Calculated properties

Within optB86b-vdW, AsCsSn (P6_3mc, No. 186) is found to have a formation energy of -0.45 eV per atom.
O6Pa2Sr (C2/c, No. 15) was studied in HSE06, where its formation energy equals -3.71 eV per atom.
Within r2SCAN, PTc3 (I-4, No. 82) is found to have a formation energy of -0.38 eV per atom.
Within r2SCAN, CaO6Os2 (P-31m, No. 162) is found to have a formation energy of -1.61 eV per atom.
Cu3LiO6Tc2 (C2/m, No. 12) was studied in r2SCAN, where its formation energy equals -1.31 eV per atom.
Within r2SCAN, LiAlB4 (P6/mmm) is found to have a formation energy of -0.15 eV per atom.
Within PBE, Al15Cr3Ta2 (Fmmm, No. 69) is found to have a formation energy of -0.19 eV per atom.
Be2F6NaRb (C2/c, No. 15) was studied in PBEsol, where its formation energy equals -3.10 eV per atom.
Within PBE, AlFeNa2O4 (Pc, No. 7) is found to have a formation energy of -1.98 eV per atom.
Within r2SCAN, Ag4GdLi5 (C2/m, No. 12) is found to have a formation energy of -0.14 eV per atom.
CoNiPSi (P4/nmm, No. 129) was studied in r2SCAN, where its formation energy equals -0.34 eV per atom.
Within r²SCAN+rVV10, ClNZn2 (Pna2_1, No. 33) is found to have a formation energy of -0.68 eV per atom.
Within r2SCAN, Li2O5 (Pmn2_1, No. 31) is found to have a formation energy of -0.77 eV per atom.
CuCrVO5 (C2/c) was studied in r²SCAN+U, where its formation energy equals -1.96 eV per atom.
Within r2SCAN, B2CoV2 (P4/mbm, No. 127) is found to have a formation energy of -0.69 eV per atom.
LuOBr (P4/nmm) was studied in optB86b-vdW, where its formation energy equals -2.97 eV per atom.
Within HSEsol, Cs2Au2SnS4 (Fddd) is found to have a formation energy of -0.78 eV per atom.
rhombohedral perovskite potassium niobate was studied in PBE, where its formation energy equals -2.52 eV per atom. When KNbO3 (orthorhombic perovskite, Amm2) is measured, the formation enthalpy is -1336 kJ/mol (powder, 298 K, oxide melt solution calorimetry with thermochemical cycle).
C3Ni2Re2Ta5 (I4/mmm, No. 139) was studied in r2SCAN, where its formation energy equals -0.52 eV per atom.
Within r2SCAN, MnNi3 (P63/mmc) is found to have a formation energy of -0.17 eV per atom.
Within r²SCAN+U, Cl4FeNa2 (I4_1/amd, No. 141) is found to have a formation energy of -1.68 eV per atom.
Within vdW-DF3-opt2, AlAsTe3 (P2_1/m, No. 11) is found to have a formation energy of -0.18 eV per atom.
Within r2SCAN, YTiB4 (Cmmm) is found to have a formation energy of -0.75 eV per atom.
Within HSE06, CsLaSe2 (R-3m, No. 166) is found to have a formation energy of -2.01 eV per atom.